First-principles data

1. Nb2CP in P63/mmc, Mo substituting for Nb, 1 in 16: DFT-r2SCAN unit-cell edge length a 3.300 Å, lattice parameter c 11.52 Å, avg. dopant–NN distance (3 neighbors) 2.193 Å, per-atom volume change ΔV/V0 -0.472 %
2. Na₃LiBr₄ in P4̄3m: DFT-PBE static k value 4.3
3. Fe2PtCo in Pmmm, (110) surface, 4.2 Å film: rSCAN calculated band gap 0.00 eV
4. Cu₃Sn(0001) in P6₃/mmc, thickness t = 6.5 Å: DFT-PBE average nearest-neighbor distance 2.656 Å, slab thickness between the outermost nuclei 4.880 Å, shortest interatomic distance d_min 2.608 Å
5. Nb₆PbSi in Pm3̄: DFT-PBEsol compression modulus 183 GPa
6. MgZn₂O₃(112̄0) in P3m1, thickness t = 4.9 Å: HSEsol calculated minimum direct energy gap 3.493 eV [measured: MgZn2O3 (alloy, P63mc): band gap 3.99 eV (film, optical transmission)]
7. Al₂InGaO₆ in R3: GW (G₀W₀@PBE) calculated band gap 4.99 eV
8. Ti₃Ni₃Cd₂Si in Amm2: DFT-r2SCAN D(E) averaged from about 0.4 eV below to about 0.4 eV above EF 0.667 states/eV per atom
9. W₃Ge₂Si₄(010) in C2/m, thickness t = 4.6 Å: DFT-PBE surface energy 1.95 J m⁻²
10. α-W(111), thickness t = 5.5 Å: DFT-PBEsol D(E) averaged from about 0.2 eV below to about 0.2 eV above EF 0.851 states/eV per atom
11. Pd₆GeSi₂(101̄0) in P6̄2m, thickness t = 17.0 Å: DFT-r2SCAN average nearest-neighbor distance 2.431 Å, slab thickness between the outermost nuclei 15.42 Å, shortest interatomic distance d_min 2.340 Å
12. orthorhombic ZnSb in Pbca, (100) surface, 9.4 Å film: MACE-MPA-0 (machine-learned potential) surface energy 0.34 J m⁻²